[LAK] barium tin oxide (BaSn2O3) (space group Imma), (001) facet, 5.1 Å film: calculated smallest direct gap = 1.370 eV
[HSE] InGeI3 (space group Cmcm), (110) surface, 12.4 Å film (remark: doubtful: the cells may differ in a second way, such as a distortion that only some of them made, so their differences needn't come from the stated change): calculated smallest direct gap = 2.429 eV
[r2SCAN+rVV10] Zr2Sn2S7Se (space group Pm), 2D slab, 1 layer: calculated smallest direct gap = 0.796 eV
[vdW-DF-C09] HfPt2S3Se3 (space group Cm), 2D slab, 3 layers: calculated smallest direct gap = 0.673 eV
[r²SCAN] cadmium oxide (space group P63/mmc), (0001) facet, 9.5 Å film: calculated smallest direct gap = 0.765 eV [experimental value: CdO (Fm-3m): smallest direct gap 2.22 eV (polycrystal, optical, degenerate n-type, annealed at 800 C, Burstein shifted, photocurrent spectroscopy)]
[GW (G0W0 from r2SCAN)] InAlBP3 (space group P3m1): calculated smallest direct gap = 0.951 eV
[HSE] B3P2As (space group P3m1), (11-20) facet, 9.8 Å film: calculated smallest direct gap = 1.667 eV
[r²SCAN] alpha-BaCu2Se2, (001) facet, 10.6 Å film: calculated smallest direct gap = 0.875 eV [experimental value: bulk BaCu2Se2 (Pnma): band gap 1.8 eV (powder, 295 K, diffuse reflectance)]
[HSE] Ba2InO3Cl (space group P4/nmm), (100) surface, 6.3 Å film: calculated smallest direct gap = 3.034 eV
[HSE] LaO2 (space group Immm), (100) surface, 11.1 Å film: calculated smallest direct gap = 2.530 eV
[rSCAN] cesium barium iridium hydride (CsBaIrH6) (space group F-43m), (110) facet, 11.7 Å film: calculated smallest direct gap = 2.988 eV
[HSE06+D3] TeSe2 (space group R-3m), 2D slab, 5 layers: calculated smallest direct gap = 0.824 eV
[HSE] Hf3BSe3 (space group P21/m), (010) facet, 7.1 Å film (remark: doubtful): calculated smallest direct gap = 0.500 eV
[HSE] thallium metaphosphate (space group P21/c), (001) facet, 18.1 Å film: calculated smallest direct gap = 5.293 eV
[GGA-PBEsol] ZnTiO3 (space group Cmc21), (010) surface, 13.7 Å film: calculated smallest direct gap = 2.431 eV [experimental value: bulk ZnTiO3 (R-3): band gap 3.06 eV]
[GGA-PBEsol] scandium(III) sulfide (space group Fddd), (001) facet, 16.4 Å film: calculated smallest direct gap = 1.141 eV [experimental value: bulk Sc2S3 (Fddd): band gap 2.8 eV]
[HSE] Pb4SnSTe4 (space group Cm), (010) facet, 6.9 Å film: calculated smallest direct gap = 0.628 eV
[HSEsol] SrH2S2 (space group P-3m1): calculated smallest direct gap = 4.637 eV, hole mass (harmonic mean over directions) = 0.851 m_e
[HSE06+D3(BJ)] In6TeS2Se3 (space group Cm), 2D slab, 2 layers: calculated smallest direct gap = 1.893 eV, hole mass (harmonic mean over directions) = 4.754 m_e
[GGA-PBEsol] Si (space group P21/m): calculated smallest direct gap = 0.156 eV [experimental value: Si (Fd-3m): smallest direct gap 3.37 eV (298 K)]
[HSE] scandium selenide (ScSe2) (space group C2/m), (001) facet, 20.9 Å film: calculated smallest direct gap = 1.894 eV
[HSE] lithium oxide, slab cut parallel to the (311) plane, about 14 Å thick, with Na for the outermost Li: calculated smallest direct gap = 2.517 eV
[r2SCAN+rVV10] Ag2GeSSe2 (space group Cmc21), (010) facet, 10.7 Å film: calculated smallest direct gap = 1.053 eV
[HISS] Re2SSeTe2 (space group P-1), 2D slab, 1 layer: calculated smallest direct gap = 1.815 eV, hole mass (harmonic mean over directions) = 2.123 m_e